First-principles data

Task: estimate the r²SCAN+rVV10 result for Th3B2N3 (space group Cmmm).
Answer: shear modulus μ 107 GPa and Young's modulus 271 GPa

Task: estimate the DFT (r2SCAN) result for LaCoGeN (space group P4/nmm, No. 129).
Answer: magnetic moment per atom 0.0 μB/atom

Q: What does DFT (r2SCAN) give for Hf5CuSn3 (space group P63/mcm)?
A: The volume is 20 A^3/atom.

Task: estimate the BEEF-vdW result for MoFeP (space group Pnma, No. 62) (species: S, start: crystal).
Answer: negative of the reaction energy (−ΔEr) with solid S 0.98 eV per S atom and first-step mass gain due to S uptake 35.1 %

Task: estimate the DFT (r2SCAN) result for Mn3Pd5 (space group Cmmm, No. 65).
Answer: max. atomic moment 4.17 μ_B, saturation magnetization 0.42 T, abs(P(EF)) 4 % and energy of the lowest non-ferromagnetic order relative to the ferromagnetic state -82 meV per magnetic atom
Experimentally, it has an ordered moment of 3.4 μB (orthorhombic, powder, for Mn, other of two inequivalent Mn sites, neutron diffraction).

Q: What does DFT (r2SCAN) give for Fe15Pt (space group Pm-3m, No. 221)?
A: The max. atomic moment is 2.87 μ_B, the saturation magnetization is 2.47 T, the abs(P(EF)) is 65 % and the energy of the lowest non-ferromagnetic order relative to the ferromagnetic state is 171 meV per magnetic atom.

Task: estimate the OFR2 result for Cr2Mn3Ga (space group P4/mmm, No. 123).
Answer: volume 11 A^3/atom

Q: What does derived from G₀W₀@HSE06 give for In4SnSe8 (space group R3m, No. 160)?
A: The band gap increase from HSE06 to G0W0 is 0.32 eV.

Task: estimate the DFT (r2SCAN) result for Mg2Cu3Zn (space group R-3m).
Answer: formation energy from the elements -0.2 eV atom⁻¹

Task: estimate the DFT (r2SCAN) result for LaIn5 (space group Cmmm, No. 65).
Answer: bulk elastic modulus 51 GPa

Task: estimate the r²SCAN+rVV10 result for LaAsP4 (space group P2_1/m, No. 11).
Answer: shear modulus μ 30 GPa and Young's modulus 77 GPa

Task: estimate the HSE06+D3 result for YSe2S (space group Cmcm, No. 63).
Answer: theoretical E_gap 0.0 eV

Task: estimate the hybrid DFT (HSE06) result for Be3Al2Si6O18 (beryllium aluminium silicate) (space group P6/mcc, No. 192).
Answer: theoretical E_gap 7.2 eV
Experimentally, it has a band gap of 8.9 eV (single crystal, 300 K, estimate from VUV reflection and luminescence excitation spectra).

Task: estimate the DFT (r2SCAN) result for SrNi2GeAs (space group I4mm, No. 107).
Answer: magnetic moment per atom 0.0 μB/atom

Task: estimate the r²SCAN+U result for SrCu3Mn4O12 (space group Im-3).
Answer: max. atomic moment 2.61 μ_B, saturation magnetization 0.55 T and energy of the lowest non-ferromagnetic order relative to the ferromagnetic state -60 meV per magnetic atom

Q: What does r²SCAN+DMFT at 600 K with a fixed double counting, paramagnetic give for MnBe3 (space group P4/mmm, No. 123)?
A: The Eg (DMFT, paramagnetic) is 0.0 eV, the maximum root-mean-square z component of the instantaneous local moment in DMFT is 1.80 μ_B and the DMFT long-time local moment along one axis in the paramagnetic state, maximum over sites is 0.70 μ_B.

Q: What does DFT (r2SCAN) give for the (010) Cu3Mo2O9 surface (space group P-1, No. 2)?
A: The surface energy σ is 0.5 J m⁻².

Q: What does a learned potential, at 300 K with vibrations, on a structure that the potential relaxed and DFT didn't give for Mg3Ga2Se6 (space group R3)?
A: The volume at 300 K from a machine-learned potential including vibrational effects is 26.01 A^3/atom.

Q: What does DFT (r2SCAN) give for the (001) KMgP surface (space group P4/nmm, No. 129)?
A: The surface energy σ is 0.2 J m⁻².

Task: estimate the r²SCAN+D4 result for a (11-1)-oriented surface of C2F6 (Freon 116) (space group C2/m, No. 12).
Answer: surface energy σ 0.1 J m⁻²

Q: What does DFT (r2SCAN) give for Heusler Co2FeGe (space group Fm-3m, No. 225)?
A: The max. atomic moment is 3.12 μ_B, the saturation magnetization is 1.51 T and the abs(P(EF)) is 100 %.
Experimentally, Co2FeGe (Fm-3m) has a saturation moment per atom of 1.42 μB (polycrystal, saturation magnetisation at 5 K).

Q: What does DFT (r2SCAN) give for CaZn (space group Cmcm, No. 63)?
A: The density is 3.35 g/cm3, the E_hull (compound itself excluded from the hull) is -4 meV/atom, the E_coh is 2.03 eV atom⁻¹ and the total density of states (TDOS) at EF is 0.75 per eV per atom.
When it is measured, the density is 3.23 g/cm³ (CrB type, X-ray density, X-ray diffraction).

Task: estimate the G0W0 with the Bethe-Salpeter equation (from r²SCAN) result for C13H9N5Cl2 (space group P-1, No. 2) (remark: estimated for the indirect exciton, with the direct one at 4.31 eV).
Answer: theoretical optical band gap (G0W0-BSE) 4.22 eV

Task: estimate the DFT (r2SCAN) result for the (210) B2 ScAl surface.
Answer: surface energy σ 1.6 J m⁻²